At the SevenNet-l3i5 (machine-learned potential) level, tetragonal LaCo<sub>2</sub>As<sub>2</sub> [I4/mmm, tetragonal] shows a formation energy of -0.8 eV per atom.
At the optB88-vdW level, Pb4Sn2Se5Te [P3m1] (at 4 GPa) shows a volume of 29 Å3/atom.
In the lab, MgSb2O6 (P42/mnm) shows a band gap of 4.05 eV (powder, UV-vis diffuse reflectance). According to vdW-DF3-opt1, trigonal MgSb<sub>2</sub>O<sub>6</sub> (magnesium antimonate) [P-31m, trigonal] has a theoretical E<sub>g</sub> (direct) of 2.067 eV.
At the HSE06 hybrid DFT level, V4Nb2MoWTe16 [Amm2] (remark: doubtful: it includes the strain energy of another functional's geometry) shows a formation energy of -0.4 eV per atom.
According to HSE06 hybrid DFT, TaW2Ti4Cu2 [C2/m] (on the lattice of TaW2Ti4Mo2) has a DOS within ~0.2 eV of E<sub>F</sub> of 0.806 states/eV per atom.
According to MS-B86bl, PbMgF4 [Cmcm] (remark: doubtful) has a hole effective mass (harmonic mean over directions) of 1.756 m_e.
According to rev-vdW-DF2, orthorhombic GeH<sub>3</sub>Cl (chlorogermane) [Cmc2<sub>1</sub>, orthorhombic] (under an applied pressure of 2 GPa) has an electron effective mass m* of 0.48 m_e.
At the HSE06+D3 level, C2ClNO [P-1] shows an a-axis length of 4.126 Å, a unit-cell parameter b of 6.893 Å, a c lattice constant of 6.842 Å, a density ρ of 1.590 g/cm³, a ⟨d<sub>NN</sub>⟩ of 1.281 Å and a shortest C–neighbor distance in the first coordination shell of 1.152 Å.
At the r2SCAN meta-GGA level, monoclinic ReSnTeS<sub>2</sub>Se [Cm, monoclinic] (-3% biaxial strain parallel to (010)) shows a DOS within ~0.4 eV of E<sub>F</sub> of 0.378 states/eV per atom, an energy relative to the unstrained structure of 11.35 meV per atom and a mean in-plane stress (negative in compression) of -2.580 GPa.
At the DFT (PBEsol) level, trigonal ordered Cd<sub>0.75</sub>Zn<sub>0.25</sub>S<sub>0.75</sub>Te<sub>0.25</sub> [P3m1, trigonal] (uniaxial strain ∥ [11-20]: -2%) shows a volume of 25 Å3/atom.
According to DFT (PBEsol), tetragonal ordered YTa<sub>0.5</sub>Nb<sub>0.5</sub>Sn [P-4m2, tetragonal] (remark: doubtful: the cell is unstable against strain in DFT) has an elastic stiffness constant C<sub>11</sub> of 100.7 GPa, an elastic stiffness constant C<sub>12</sub> of 130.0 GPa, an elastic stiffness constant C<sub>13</sub> of 67.28 GPa, an elastic stiffness constant C<sub>33</sub> of 181.2 GPa and an elastic stiffness constant C<sub>44</sub> of 50.44 GPa.
At the r2SCAN meta-GGA level, orthorhombic RbAlS<sub>2</sub> [Ama2, orthorhombic] shows a median photon energy of the optical transitions of 7.799 eV and a total energy with respect to the Immm structure of 3.65 meV per atom.
At the DFT (PBEsol) level, tetragonal Ru<sub>4</sub>PtGa<sub>5</sub> [P4/mmm, tetragonal] shows a softest optical mode frequency at q = 0 (negative if unstable) of 50.09 cm^-1.
According to mBEEF, rhombohedral Mg<sub>2</sub>LaWO<sub>6</sub> [R3, rhombohedral] has a DOS within ~0.2 eV of E<sub>F</sub> of 0.543 states/eV per atom.
According to r²SCAN+rVV10, Mo2VSe2Te4 [P3m1] (+2% biaxial strain in the (0001) plane, other dimensions held) has a theoretical bandgap energy of 0.0 eV.
At the DFT (PBEsol) level, tetragonal YSc<sub>4</sub>Ir<sub>5</sub> [P4/mmm, tetragonal] shows a formation energy of -0.9 eV per atom.
At the DFT (PBEsol) level, tetragonal InAu<sub>2</sub>Sb [P4/mmm, tetragonal] (uniaxial strain ∥ [100]: +0.5%) shows a volume of 22 Å3/atom.
At the r2SCAN meta-GGA level, cubic VMo<sub>3</sub> [Fm-3m, cubic] (under an applied pressure of 5 GPa) shows a bulk modulus B<sub>0</sub> of 276 GPa.
At the r2SCAN meta-GGA level, cubic Mn<sub>2</sub>CuPb [F-43m, cubic] shows a formation energy of 0.2 eV per atom.
At the RPA@PBEsol level, tetragonal CrFe<sub>2</sub>Al [P4/mmm, tetragonal] (remark: doubtful: it includes the strain energy of another functional's geometry) shows a formation energy of -0.1 eV per atom.
At the HSE06+D3(BJ) level, monoclinic C<sub>2</sub>H<sub>12</sub>Ga<sub>2</sub>N<sub>2</sub> [P2<sub>1</sub>/c, monoclinic] (under an applied pressure of 2 GPa) (remark: doubtful) shows a hole effective mass (harmonic mean over directions) of 1.718 m_e.
According to r²SCAN+D3(BJ), hexagonal NbSe<sub>2</sub> (niobium diselenide) [P6<sub>3</sub>/mmc, hexagonal] (-3% biaxial strain parallel to (0001)) has a relative change in the (0001) interplanar spacing of 1.439 %.
At the r²SCAN+rVV10 level, trigonal Mo<sub>2</sub>TiSe<sub>6</sub> [P-31m, trigonal] shows a density ρ of 6.289 g/cm³, a ⟨d<sub>NN</sub>⟩ of 2.533 Å, an a-axis length of 5.862 Å, a c lattice constant of 6.332 Å and an avg. NN distance at the Mo site (6 neighbors) of 2.552 Å.
At the DFT-LDA level, MgCdTe2 [P-3m1] shows a volume of 26 Å3/atom.
According to r2SCAN meta-GGA, orthorhombic MgAg<sub>2</sub>TeSe<sub>4</sub> [Imma, orthorhombic] (Imma site ordering, fraction of unlike pairs = 46%) has a volume of 22 Å3/atom.
At the BEEF-vdW level, monoclinic Y<sub>2</sub>Mn<sub>2</sub>Ga<sub>2</sub>Ge [C2/m, monoclinic] shows a theoretical bandgap energy of 0.0 eV.
At the PET-OMat-S (machine-learned potential) level, CaInVF6 [P312] shows an isotropic shear modulus μ (Hill approximation) of 10.97 GPa, a Hill-averaged Young's modulus of 29.04 GPa, an elastic stiffness constant C<sub>11</sub> of 62.68 GPa, an elastic stiffness constant C<sub>12</sub> of 37.77 GPa, an elastic stiffness constant C<sub>13</sub> of 16.73 GPa and an elastic stiffness constant C<sub>33</sub> of 23.71 GPa.
According to DFT (PBEsol), monoclinic CsSc<sub>5</sub>S<sub>8</sub> [C2/m, monoclinic] has a volume of 22 Å3/atom.
At the HSE06 hybrid DFT level, orthorhombic VTe (vanadium monotelluride) [Cmcm, orthorhombic] ((001) in-plane biaxial strain of +2%, no out-of-plane cell relaxation) shows a maximum atom-resolved spin moment of 2.455 μB.
According to SevenNet-l3i5 (machine-learned potential), monoclinic Sr<sub>2</sub>ZrBiO<sub>6</sub> [P2<sub>1</sub>/c, monoclinic] has a formation energy of -2.5 eV per atom.
At the DFT (PBEsol) level, BaSrMg2In6 [C222] (-4.5% biaxial strain in the (001) plane, other dimensions held) shows a DOS within ~0.2 eV of E<sub>F</sub> of 0.298 states/eV per atom, an energy relative to the unstrained structure of 41.76 meV per atom and a mean in-plane stress (negative in compression) of -6.035 GPa.
At the PBEsol+DMFT level, Pt3Pd4 [R3] shows a maximum long-time d-shell magnetic moment in the paramagnetic phase of 0.090 μB, a max. d-shell μ<sub>inst</sub> of 0.766 μB and a quasiparticle mass enhancement of 1.080.